Crystal; Symmetry; Case; Theory; Result; expt.
VRe3B2; Fmm2; -; r2SCAN; formation energy -0.42 eV per atom; -
scheelite-type europium orthoniobate; -; -; HSE06; "largest atomic moment 5.92 μB; magnetisation 0.91 T; lead of parallel spins over the best other order -1 meV per magnetic atom"; -
LiOH·2H2O; P1, #1; -; r2SCAN+rVV10, from the elastic constants; "longitudinal sound speed of a polycrystal 6.13 km/s; shear sound speed of a polycrystal 3.25 km/s; Debye temperature from the elastic constants 556 K"; -
As2TeSe2; C2, #5; -; r2SCAN; formation energy -0.09 eV per atom; -
CaNiO3; P63mc; no spin; r2SCAN; volume 11.2 Å³ per atom; -
CsAuS; Cmcm, #63; -; GW (G0W0@HSE06); theoretical band gap 3.66 eV; -
YPtIn; P-62m; no spin; r2SCAN; volume 21.7 Å³ per atom; -
LiYSiSe4; P21, #4; -; r2SCAN+rVV10; formation energy -1.31 eV per atom; -
CaLaCuS3; Pmmn, #59; -; r2SCAN; net magnetic moment 0.00 μB per atom; -
Ba3Sc4O9; I4/mmm, #139; -; r2SCAN; theoretical least direct gap 2.57 eV; -
AgInI4; I-4, #82; -; HSE06; theoretical band gap 2.99 eV; -
Ta2CN2; P-3m1, #164; compare: mixture; PBE against the same mixture; energy in PBE above the mixture of its competing phases 316 meV per atom; -
GdRu2Si2; I4/mmm, #139; -; r2SCAN+rVV10; theoretical band gap 0.00 eV; -
Li2MnF4; P21/c; -; r2SCAN+U; theoretical least direct gap 4.39 eV; -
thallium monoiodide; R-3, #148; -; r2SCAN+rVV10; "density 6.72 g/cm³; energy above competing phases 84 meV/atom; cohesive energy 2.54 eV/atom"; TlI (Cmcm): density = 7.1 g/cm³ (298 K), cohesive energy = 2.1 eV per atom
TaRe3; Fm-3m, #225; -; r2SCAN; bulk modulus 338 GPa; -
Rb3AlC8Cl6; P1, #1; -; r2SCAN+rVV10; volume 21.5 Å³ per atom; -
Ba2Mn3Sb2O2; I4/mmm, #139; double counting: following, kelvin: 600; PBEsol+DMFT at 600 K, paramagnetic; "gap of the paramagnet by DMFT 1.2 eV; paramagnet's largest lasting local moment along one axis by DMFT 4.8 μB; largest instantaneous local moment along one axis by DMFT 4.83 μB"; -
UPdAs; C2/m, #12; pH: 7; a Pourbaix diagram (r2SCAN, with tabulated energies of ions and oxides); "driving force to decompose in water at pH 7 and 0 V 1.26 eV per atom; share of its atoms other than O and H that dissolve or leave as gas at pH 7 and 0 V 0.0 %; volume of the solids with oxygen that it turns into at pH 7 and 0 V, over its own 0.7"; -
Mn4NI5; I-4, #82; -; r2SCAN+U+rVV10; volume 32.2 Å³ per atom; -
K3AuSe2; R-3c, #167; -; r2SCAN+rVV10; "density 3.85 g/cm³; cohesive energy 3.09 eV/atom"; -
CdCl2-type NiCl2; R-3m; -; r2SCAN+rVV10; "largest atomic moment 1.59 μB; magnetisation 0.00 T; lead of parallel spins over the best other order -2 meV per magnetic atom"; ordered moment = 2.11 μB (CdCl2 type, for Ni)
KBeAs; P-6m2, #187; -; r2SCAN; formation energy -0.53 eV per atom; -
BaMn2O3; Immm, #71; -; r2SCAN+rVV10; formation energy -2.30 eV per atom; -